Formula & Symmetry & Method & Remark & Mean atomic volume [Å^3/atom] & observed \\
\hline
orthorhombic KCsNO$_8$Br & F222, orthorhombic & MACE-MPA-0 (machine-learned potential) & - & 19.1 & - \\
tetragonal platinum selenide (PtSe) & P4$_2$/m, tetragonal & PBEsol & - & 19.5 & - \\
SrMg3 & P63/mmc & LDA & - & 27.8 & - \\
triclinic VTaTe$_5$Se$_3$ & P1, triclinic & PBE & - & 26.9 & - \\
Fe2CoNi & Pmmm & PBEsol & - & 10.8 & - \\
chalcopyrite InAgTe$_2$ & - & LDA & - & 32.0 & volume = 33.02 Å³/atom (diffraction) \\
tetragonal intermetallic Ag$_2$CuNiIn$_8$ & P422, tetragonal & SevenNet-l3i5 (machine-learned potential) & - & 21.4 & - \\
Cu3Au-type Cu$_3$Pt & - & PET-MAD-S 1.6 (machine-learned potential) & - & 12.5 & - \\
ordered In$_{0.5}$Ga$_{0.5}$AlO$_{3}$ & R3 & RPBE+D3 & - & 10.6 & - \\
tetragonal vanadium manganese nitride (VMnN) & I4$_1$md, tetragonal & PBE & doubtful & 10.2 & - \\
CrWMo2O12 & P1 & PBEsol & - & 13.3 & - \\
monoclinic CdZn$_7$S$_2$Se$_2$Te$_4$ & Pm, monoclinic & Stillinger-Weber (force field) & - & 25.4 & - \\
AlB2-type VB$_2$ & - & PBEsol & - & 7.7 & volume = 7.93 Å³/atom (295 K, diffraction) \\
trigonal ZnCdSSe & P3m1, trigonal & PET-OMat-S (machine-learned potential) & - & 24.9 & - \\
orthorhombic barium titanium tin oxide (Ba$_3$Ti$_2$SnO$_9$) & Cmmm, orthorhombic & PBE & - & 13.6 & - \\
trigonal titanium chromium iron sulfide (Ti$_3$CrFe$_4$S$_8$) & P$\bar{3}$m1, trigonal & SevenNet-l3i5 (machine-learned potential) & doubtful: it relaxed to a cell whose proportions differ from the given one's by over 8% & 13.2 & - \\
rhombohedral Ga$_3$Al$_2$As$_3$Sb$_2$ & R3m, rhombohedral & PBE & - & 26.2 & - \\
orthorhombic hafnium tungsten oxide (HfWO$_5$) & Pmc2$_1$, orthorhombic & MACE-MPA-0 (machine-learned potential) & - & 18.0 & - \\
monoclinic Si$_2$SnGe & Cm, monoclinic & PBE & - & 25.0 & - \\
monoclinic intermetallic AgAl$_3$ & C2/m, monoclinic & PET-OMat-S (machine-learned potential) & - & 16.7 & - \\
hexagonal SiO$_2$ & P6$_2$22, hexagonal & r²SCAN & - & 13.7 & volume = 13.23 Å³/atom (diffraction) \\
monoclinic cobalt nickel silicide (CoNiSi$_2$) & P2$_1$, monoclinic & PET-OMat-S (machine-learned potential) & - & 11.1 & - \\
orthorhombic SrBaF$_2$I$_2$ & Imma, orthorhombic & PBE & - & 31.2 & - \\
Ta3Nb3CN2 & P3 & PET-MAD-S 1.6 (machine-learned potential) & - & 13.6 & - \\
cubic Al$_4$As$_3$P & P$\bar{4}$3m, cubic & PET-OMat-S+D3(BJ) (machine-learned potential) & - & 22.1 & - \\
rhombohedral lithium indium sulfide (LiInS$_2$) & R3m, rhombohedral & PBEsol & - & 20.4 & LiInS2 (Pna21): volume = 22.43 Å³/atom (diffraction) \\
HoScSb2 & R-3m & PBEsol & - & 26.6 & - \\
rhombohedral GaF$_3$ & - & PBE & - & 12.5 & volume = 11.77 Å³/atom (293 K, diffraction) \\
monoclinic GeSi$_3$ & C2, monoclinic & PBE & - & 19.3 & - \\
orthorhombic zirconium phosphide (ZrP$_2$) & Pnma, orthorhombic & MACE-MPA-0 (machine-learned potential) & - & 16.2 & volume = 16.69 Å³/atom (diffraction) \\
rock-salt TaC & - & PBEsol & - & 11.0 & volume = 11.04 Å³/atom (diffraction) \\
ilmenite TiCoO$_3$ & - & PBEsol & - & 10.0 & volume = 10.31 Å³/atom (diffraction) \\